First-principles data

r²SCAN run on TiCoPt [Cmcm] finished: 3d orbital population per Ti atom (occupied states) = 2.9, occupied Ti 3d band center relative to the Fermi level = -2.45 eV, 3d orbital population per Co atom (occupied states) = 7.8, occupied Co 3d band center relative to the Fermi level = -2.19 eV, 5d orbital population per Pt atom (occupied states) = 8.9, occupied Pt 5d band center relative to the Fermi level = -4.16 eV
r²SCAN run on monoclinic CaGe2LaRh [C2/m, #12] finished: nearest-neighbour Ge–Ge distance = 2.49 Å, Rh–Ge nearest-neighbor distance = 2.49 Å, La–Rh nearest-neighbor distance = 2.99 Å, Ca–Ge nearest-neighbor distance = 3.11 Å
r²SCAN run on cubic AlNiZnZr [F-43m, #216] finished: 3p orbital population per Al atom (occupied states) = 2.8, occupied Al 3p band center relative to the Fermi level = -3.68 eV
r²SCAN run on triclinic B6H2O13Sr3 [P-1, #2] finished: electron effective mass m_n* (density of states) = 0.62 m_0, effective density of states in the conduction band at 300 K = 1.2e+19 per cm³, energy offset of the second conduction band from the first = 0.52 eV, effective mass of holes = 9.5 m_0, density of states effective mass of holes = 12 m_0, N_v at 300 K = 1e+21 per cm³
r²SCAN run on tetragonal EuGe2Zn2 [P4/nmm, #129] finished: partial DOS of Eu 5d states at E_F per eV and Eu atom = 0.16, partial DOS of Eu 4f states at E_F per eV and Eu atom = 0.49, partial DOS of Zn 3d states at E_F per eV and Zn atom = 0.011, partial DOS of Ge 4s states at E_F per eV and Ge atom = 0.039, partial DOS of Ge 4p states at E_F per eV and Ge atom = 0.30
r²SCAN run on tetragonal Co2FeGa [P4/mmm, #123] finished: plasma energy = 3.98 eV, v_F,rms = 5.26 ×10⁵ m/s, ρλ = 16.9 ×10⁻¹⁶ Ω m², minimum plasma frequency = 0.89 eV, Drude plasma energy (maximum over directions) = 4.83 eV, ρ_0λ along the best axis = 11.4 ×10⁻¹⁶ Ω m²
r2SCAN+U run on cubic CdF6MoTl2 [Fm-3m, #225] finished: volume-normalised absorption cross-section of a small spherical particle in water over 400–700 nm = 14 μm²/μm³, volume-normalised absorption cross-section of a small spherical particle in water over 700–1350 nm = 22 μm²/μm³
r²SCAN run on trigonal BeCaO2 [P3121, #152] finished: electron effective mass m_n* (density of states) = 1.3 m_0, effective density of states in the conduction band at 300 K = 3.6e+19 per cm³, energy offset of the second conduction band from the first = 0.14 eV, effective mass of holes = 3.2 m_0, density of states effective mass of holes = 4.8 m_0, N_v at 300 K = 2.6e+20 per cm³
r²SCAN run on monoclinic Ir2Sb2TiZr [Pm, #6] finished: electron effective mass m_n* (density of states) = 0.71 m_0, effective density of states in the conduction band at 300 K = 1.5e+19 per cm³, energy offset of the second conduction band from the first = 0.09 eV, effective mass of holes = 0.78 m_0, density of states effective mass of holes = 2.6 m_0, N_v at 300 K = 1.1e+20 per cm³
r²SCAN run on Pd6CuZn3 [P21/m] finished: average Bader charge of Pd = -0.30 e, average Bader charge of Cu = 0.23 e, average Bader charge of Zn = 0.52 e
HSE06 run on CuI [P3m1] finished: calculated smallest direct band-gap energy E_g,dir = 2.95 eV, calculated band gap including spin-orbit coupling = 2.64 eV, calculated lowest direct energy gap with spin–orbit effects = 2.64 eV; vs experiment: CuI (F-43m): band gap 3.0 eV (approximate), band gap 2.95 eV
r2SCAN+rVV10 run on monoclinic AuITe [P21/c, #14] finished: m_e* along b = 0.44 m_0, electron m* at 3° relative to [10−1] = 0.62 m_0, electron m* at 4° relative to [101] = 2.3 m_0
r²SCAN run on monoclinic Ag2Ga4Zr3 [C2/m, #12] finished: maximum ρλ over the transport axes = 26.4 ×10⁻¹⁶ Ω m²
r²SCAN run on orthorhombic Au6CaCu6 [Immm, #71] finished: average volume per atom = 16 Å³ per atom
r2SCAN+rVV10 run on monoclinic Ag4SbSe4 [C2/m, #12] finished: volume-normalised absorption cross-section of a small spherical particle in water over 400–700 nm = 9.5 μm²/μm³, volume-normalised absorption cross-section of a small spherical particle in water over 700–1350 nm = 6.2 μm²/μm³
r2SCAN+rVV10 run on triclinic Br8CsPb2Sc [P-1, #2] finished: average volume per atom = 34 Å³ per atom